silicon (Si) in No. 17, substitutional B dopant (B_Si) (site 7 of 7), 1/36 substitution; LDA (remark: doubtful: it includes the strain energy of another functional's geometry); substitution energy: 1.06 eV
Zr2Pt3Si4 in No. 14, neutral vacancy on the Si sublattice (V_Si) (11-fold site), 36 atoms/cell; r2SCAN; mean outward shift of the defect site's first shell of neighbours: -0.041 Å
Ca2Au2Zn in P4/mbm, (100) surface, 7.3 Å film; r2SCAN; surface energy: 0.80 J/m2
Pd9CuBi2 in No. 123; TM; density of states within about 0.4 eV of the Fermi level: 0.665 states/eV per atom
Ta2NbVS10 in No. 6; r2SCAN+D3(BJ)+SOC; formation energy: -0.84 eV/atom
CuRuBr6 in No. 12, two-dimensional structure, layer count 2; HSE06+D3(BJ); magnetic moment: 0.38 μB/atom
CuNiSbS3 in No. 19; HISS; theoretical smallest direct gap: 2.177 eV
fct CoPt, Cd atom occupying a Co lattice site (Cd_Co), 1/16 substitution; HSE06 (remark: doubtful: it includes the strain energy of another functional's geometry); substitution energy: 0.01 eV
Fr2Zn2Te3 in No. 12; HSE06 (remark: doubtful); hole mass (harmonic mean over directions): 0.936 m_e
Mg2IrZn2 in No. 15, (1 1 0) surface plane, film 8.5 angstroms in thickness; PET-OMAD-S (machine-learned potential); surface energy: 1.10 J/m2
β-B3Si, Cu on the B site (site 1 of 4), 1 out of 48; HSE06; theoretical widest gap near the Fermi level: 0.883 eV; theoretical gap between filled and empty levels: 0.883 eV [measured: undoped B3Si (Imma): band gap 2.0 eV (diffuse reflectance)]
TiSi7C8 in No. 8, neutral Ti self-interstitial (Ti_i), 64 atoms/cell; DD-PBE0; theoretical widest gap near the Fermi level: 1.572 eV; theoretical gap between filled and empty levels: 0.661 eV
Sc3TlB in Pm-3m, neutral Tl-on-Sc antisite, 35-atom cell, from the pure elements; optB88-vdW (remark: doubtful: it includes the strain energy of another functional's geometry); formation energy: 1.24 eV
magnesium heptaboride (MgB7) in No. 12; HISS; theoretical widest gap near the Fermi level: 2.501 eV; theoretical gap between filled and empty levels: 2.501 eV [measured: MgB7 (Imma): band gap 1.9 eV (single crystal, UV-vis spectroscopy)]
Ta3MoGa2C2 in No. 156, (11-20) surface plane, film 6.2 angstroms in thickness; PBEsol; surface energy: 2.82 J/m2
zinc aluminate spinel, vanadium atom occupying a Zn lattice site, 1/8 substitution; r2SCAN+D3(BJ)-ATM; net spin moment of the cell: 2.926 μB; largest spin moment on one atom: 2.204 μB
MnPd3Ga2 in P4/mmm; r2SCAN; density of states within about 0.2 eV of the Fermi level: 0.401 states/eV per atom; spin polarisation near the Fermi level: -7.77 %; largest spin moment on one atom: 4.235 μB
Cd2Zn4S3Se3 in No. 8; v2-sregTM; electron effective mass: 0.14 m_e
UPtGe in Imm2, (100) surface, 4.3 Å film; PET-OMat-S (machine-learned potential); surface energy: 1.27 J/m2
Ag5Sn in No. 65, (1 0 0) surface plane, film 8.4 angstroms in thickness; HSE12 (remark: doubtful: it includes the strain energy of another functional's geometry); surface energy: 0.81 J/m2
rhombohedral lanthanum gallate in No. 167, Eu atom occupying a La lattice site (Eu_La), 25% Eu doping; DD-PBE0; theoretical widest gap near the Fermi level: 3.241 eV; theoretical gap between filled and empty levels: 2.231 eV; net spin moment of the cell: 6 μB; largest spin moment on one atom: 5.923 μB [measured: undoped LaGaO3 (Pnma): band gap 4.4 eV]
YSI, Se atom occupying a S lattice site (Se_S) in a sheet, 1/12 substitution; HSE06; electron affinity: 3.51 eV
molybdenum(VI) dichloride dioxide (MoO2Cl2), N atom occupying an O lattice site (N_O) (site 2 of 2) in a sheet, 25% N doping; HLE16 (remark: doubtful); work function: 9.33 eV
Hf4C2AsSe in No. 187, (11-20) surface plane, film 6.8 angstroms in thickness; r2SCAN+SOC; density of states within about 0.2 eV of the Fermi level: 0.418 states/eV per atom